Simulation summary

HgAg2GeSe2Te2 (C2, no. 5); r²SCAN+rVV10; calculated energy separation between the highest filled and lowest empty states 0.110 eV
Ag3AsS4 (Pmn21, no. 31); HISS; calculated energy separation between the highest filled and lowest empty states 2.309 eV
AuCd-type PtMo(110) surface, d_slab = 7.0 Å; HSEsol; calculated VBM–CBM gap 0.0 eV
niobium boride (Nb3B4) (Immm, no. 71), (100) face, d_slab = 4.7 Å; DFT-HSE06; density of electronic states g(E) within roughly 0.2 eV on either side of the Fermi level 0.331 states/eV per atom
Ta-Ni-Al compound TaNi2Al3 (P4/mmm, no. 123), (110) face, d_slab = 8.1 Å; HISS+SOC (remark: doubtful: it includes the strain energy of another functional's geometry); γ_surf 2.1 J/m2
La2Pt3PdSn2 (P3m1), (11-20) surface, 9.2 Å film; DFT-r2SCAN; density of electronic states g(E) within roughly 0.2 eV on either side of the Fermi level 0.577 states/eV per atom
magnesium titanium oxide (MgTiO3) (P-1, no. 2), (100) face, d_slab = 10.0 Å; PBEsol+U; calculated VBM–CBM gap 3.8 eV [experiment: bulk MgTiO3 (R-3): band gap = 3.7 eV (298 K)]
chalcopyrite CdSiP2; r²SCAN+rVV10; calculated maximum gap around the Fermi energy 1.537 eV; calculated energy separation between the highest filled and lowest empty states 1.537 eV [experiment: band gap = 2.2 eV (chalcopyrite, 0 K)]
Al3In3PAs5 (R3, no. 146), neutral missing In atom, 24-atom simulation cell; DFT-HSE06 (remark: doubtful: the moment doesn't fit the electron count, so bands are partly filled on this k-mesh); calculated maximum gap around the Fermi energy 0.694 eV; calculated energy separation between the highest filled and lowest empty states 0.000 eV; net spin magnetic moment per cell 2 μB; maximum site-projected spin moment 0.441 μB
Pb2SeTe(110) surface (Pmn21, no. 31), d_slab = 12.6 Å; HSEsol (remark: doubtful: the cells may differ in a second way, such as a distortion that only some of them made, so their differences needn't come from the stated change); calculated minimum direct energy gap 1.119 eV [experiment: bulk PbSe0.5Te0.5 (alloy, Fm-3m): band gap = 0.3 eV (300 K, optical gap)]
strontium scandium copper telluride (SrScCuTe3) (P21/m, no. 11), (010) face, d_slab = 8.4 Å; HSEsol; calculated minimum direct energy gap 2.037 eV
YNaRbCsCl6 (F-43m, no. 216); DFT-PBEsol (remark: doubtful: the cell and its end members may not have kept one structure); alloy formation enthalpy from the Fm-3m parent compounds Cs2NaYCl6 and Rb2NaYCl6 0.310 meV atom⁻¹